Calculated properties

Calculations on Cd3SnSe4 (space group I-42m) with r2SCAN+D3(BJ) (remark: without LO-TO splitting) yield a top optical phonon of 179 cm-1.
With PBEsol, we obtain for the titanium molybdenum zirconium nitride Ti<sub>2</sub>MoZr<sub>6</sub>N<sub>3</sub> (space group C2/m, no. 12) (-2% strain applied along the [010] axis) (remark: without LO-TO splitting) a top optical phonon of 689 cm-1.
Calculations on CdSiS<sub>3</sub> (space group R-3, no. 148) with r2SCAN+D3(BJ) (remark: without LO-TO splitting) yield a top optical phonon of 456 cm-1.
Calculations on Ruddlesden–Popper Sr<sub>3</sub>Ti<sub>2</sub>O<sub>7</sub> (space group I4/mmm, no. 139) (+1.6% (001) biaxial strain, out-of-plane dimension fixed) with r2SCAN (remark: without LO-TO splitting) yield a top optical phonon of 681 cm-1.
Calculations on the sodium lithium aluminum selenide NaLiAl<sub>2</sub>Se<sub>4</sub> (space group I-4, no. 82) with r2SCAN (remark: without LO-TO splitting) yield a top optical phonon of 377 cm-1.
With PBEsol, we obtain for intermetallic Ca<sub>6</sub>PtAg (space group Amm2, no. 38) (+2.25% strain applied along the [010] axis) (remark: without LO-TO splitting) a top optical phonon of 198 cm-1.
Calculations on the titanium zinc indium oxide Ti<sub>4</sub>ZnInO<sub>2</sub> (space group P-6m2, no. 187) (+2.4% biaxial strain parallel to (10-10)) with PBEsol (remark: without LO-TO splitting) yield a top optical phonon of 502 cm-1.
With SevenNet-l3i5 (machine-learned potential), we obtain for KZrPO<sub>5</sub> (space group C2/c, no. 15) (remark: without LO-TO splitting) a top optical phonon of 1014 cm-1.
With PBEsol, we obtain for intermetallic Ni<sub>2</sub>In<sub>3</sub> (space group P-3m1, no. 164) (under uniaxial strain of +1.6% in the [11-20] direction, other dimensions fixed) (remark: without LO-TO splitting) a top optical phonon of 209 cm-1.
Calculations on the nickel silicide NiSi (space group P4/nmm, no. 129) with HSEsol+SOC (remark: without LO-TO splitting) yield a top optical phonon of 435 cm-1. When NiSi (Pnma) is measured, the highest zone-centre phonon is 398 cm⁻¹ (film, Raman scattering at room temperature).
With PBEsol, we obtain for intermetallic RhIn<sub>2</sub> (space group P4/mmm, no. 123) (remark: without LO-TO splitting) a top optical phonon of 215 cm-1.
With HSE06, we obtain for intermetallic BaMgPt<sub>2</sub>In (space group I-4m2, no. 119) (remark: without LO-TO splitting) a top optical phonon of 233 cm-1.
Calculations on A15 Nb<sub>3</sub>Rh (+1% biaxial strain parallel to (111)) with r2SCAN (remark: without LO-TO splitting) yield a top optical phonon of 299 cm-1.
With SevenNet-l3i5 (machine-learned potential), we obtain for the strontium zirconium selenide SrZrSe<sub>2</sub> (space group P6<sub>3</sub>/mmc, no. 194) (remark: without LO-TO splitting) a top optical phonon of 212 cm-1.
With LDA, we obtain for BeZn2S3 (space group Imm2) (remark: without LO-TO splitting) a top optical phonon of 559 cm-1.
Calculations on Ca<sub>3</sub>SeC<sub>3</sub> (space group Cmmm, no. 65) (under uniaxial strain of +1.5% in the [010] direction, other dimensions fixed) with vdW-DF-C09 (remark: without LO-TO splitting) yield a top optical phonon of 1649 cm-1.
Calculations on the tantalum nickel germanide TaNiGe<sub>2</sub> (space group P4/mmm, no. 123) with PET-OMat-S (machine-learned potential) (remark: without LO-TO splitting) yield a top optical phonon of 199 cm-1.
With r2SCAN+D3(BJ), we obtain for Sr<sub>3</sub>Ga<sub>3</sub>Ge<sub>2</sub>SbO<sub>14</sub> (space group P321, no. 150) (+3% (0001) biaxial strain, out-of-plane dimension fixed) (remark: without LO-TO splitting) a top optical phonon of 806 cm-1.
With PBEsol, we obtain for CsYSe2 (space group P-3m1) (remark: without LO-TO splitting) a top optical phonon of 205 cm-1.
With SevenNet-l3i5 (machine-learned potential), we obtain for monoclinic AuAgBaF6 (space group No. 5) (+6.75% shear deformation between [001] and [010]) (remark: without LO-TO splitting) a top optical phonon of 531 cm-1.
Calculations on BaMgSe2O6 (space group R-3) with HSE06 (remark: without LO-TO splitting) yield a top optical phonon of 842 cm-1.
With GFN1-xTB (tight binding), we obtain for omega-phase Ti (under uniaxial strain of +2.4% in the [1-100] direction, other dimensions fixed) (remark: without LO-TO splitting) a top optical phonon of 268 cm-1.
Calculations on Ta3Mo5 (space group Im-3m) with LDA (remark: without LO-TO splitting) yield a top optical phonon of 253 cm-1.
With rVV10, we obtain for the zinc manganese iodide Zn<sub>2</sub>MnI<sub>6</sub> (space group P-31m, no. 162) (remark: without LO-TO splitting) a top optical phonon of 157 cm-1.